Simulation summary

- Al3NPSb (space group P3m1): PET-MAD-S 1.6 (machine-learned potential) shear modulus (VRH average) 26.52 GPa, E_Hill 71.61 GPa, c11 98.73 GPa, c12 65.80 GPa, c13 54.81 GPa, c33 188.7 GPa
- TaC (tantalum carbide) (space group P-62m): LDA mean atomic volume 11.7 Å³ per atom; vs experimental value: TaC (Fm-3m): volume = 11.04 Å³/atom (diffraction)
- TiTaAl6 (space group C2/m): PET-OMat-S (machine-learned potential) wavenumber of the lowest-lying optical phonon at the Brillouin zone centre (negative if imaginary) 144.5 cm-1
- Ba2ScTaO6 (space group P4/mmm), +0.5% uniaxial strain along [100]: GGA-PBEsol (remark: without LO-TO splitting) highest optical phonon frequency at Γ 753 cm-1
- AlB5N6 (space group P-6m2), under 1 GPa pressure: r2SCAN+D3(BJ) computed band gap 3.94 eV
- Zn3Al2Ge3N8 (space group Cmm2): PET-OMAD-S (machine-learned potential) (remark: without LO-TO splitting) highest optical phonon frequency at Γ 845 cm-1
- HfZr2GeO8 (space group P-4m2), at 16 GPa: GGA-PBE mean atomic volume 10.4 Å³ per atom
- HfZr3S8 (space group Cmmm): MACE-MPA-0 (machine-learned potential) (remark: doubtful: it relaxed to a cell whose proportions differ from the given one's by over 8%) incompressibility 103 GPa
- TaGe2 (tantalum digermanide) (space group P6222), biaxial ε∥ = +2.25%, (0001) plane: PW91 N(E) within ~0.2 eV of EF 0.371 states/eV per atom, total energy per atom referenced to zero strain 15.70 meV per atom, average in-plane normal stress (+ tensile, − compressive) 6.335 GPa
- Pb2SiC (space group Cm): WC (remark: doubtful: it includes the strain energy of another functional's geometry) enthalpy of formation 0.50 eV per atom
- ZrNb5CN5 (space group P4mm), +0.8% strain applied along the [001] axis: GGA-PBEsol N(E) within ~0.4 eV of EF 0.451 states/eV per atom, axial stress under uniaxial loading (tensile positive) 3.992 GPa
- PbTiO3 (lead titanate) (space group Amm2): PBE+U mean atomic volume 12.9 Å³ per atom; vs experimental value: PbTiO3 (P4mm): volume = 12.66 Å³/atom (90 K, diffraction)
- Mg2ZnO3 (space group I4/mmm), +4.5% shear deformation between [001] and [110]: GW (G0W0@PBEsol) computed band gap 4.36 eV
- Mg2MnSe3 (space group C2/m), biaxial ε∥ = +2%, (100) plane: GGA-PBEsol mean atomic volume 20.3 Å³ per atom
- Hg3ZnSe2TeS (space group Pm), +2% (001) biaxial strain, out-of-plane dimension fixed: GGA-PBEsol total energy per atom referenced to zero strain 7.273 meV per atom, average in-plane normal stress (+ tensile, − compressive) 2.081 GPa
- In4S3Te3 (space group C2/m), +2% (100) biaxial strain, out-of-plane dimension fixed: rVV10 computed band gap 0.00 eV
- SrC2N2Se2 (space group C2/c), -1.2% uniaxial strain along [001]: HSE06@PBE computed band gap 4.31 eV
- Sc2In2AlN5 (space group Imm2), +2.25% shear deformation between [100] and [010]: GGA-PBE mh* (harmonic average over directions) 0.477 mₑ, total energy per atom referenced to zero strain 2.657 meV per atom, shear stress σs 3.257 GPa
- In4S3Se3 (space group P2/m): PBE+D3(BJ) shear modulus (VRH average) 17.09 GPa, E_Hill 44.36 GPa, Poisson's ratio (Voigt–Reuss–Hill average) 0.298
- SnO2 (tin dioxide) (space group R32): GGA-PBE computed band gap 2.03 eV; vs experimental value: SnO2 (P42/mnm): band gap = 3.5 eV (approximate)
- W3MoSe2Te6 (space group Pm): rev-vdW-DF2 mean atomic volume 24.5 Å³ per atom
- L10 CoNi (space group P4/mmm), at 15 GPa: rev-vdW-DF2 wavenumber of the lowest-lying optical phonon at the Brillouin zone centre (negative if imaginary) 218.2 cm-1
- δ-niobium nitride: GGA-PBEsol Poisson's ratio (Voigt–Reuss–Hill average) 0.321, longitudinal wave velocity of the polycrystalline aggregate 7.828 km/s, transverse sound velocity vt of the polycrystalline aggregate 4.023 km/s, θD from the mean sound velocity 612.7 K; vs experimental value: Poisson's ratio = 0.26 (sound velocity), Debye temperature = 363 K (calorimetric, heat capacity); NbN (hexagonal epsilon-NbN, P63/mmc): longitudinal speed of sound = 8.77 km/s (ceramic, 300 K, ultrasonic interferometry), transverse speed of sound = 4.91 km/s (ceramic, 300 K, ultrasonic interferometry)
- ScGaN2 (space group R-3m), on the lattice of ScInN2: r²SCAN computed band gap 1.18 eV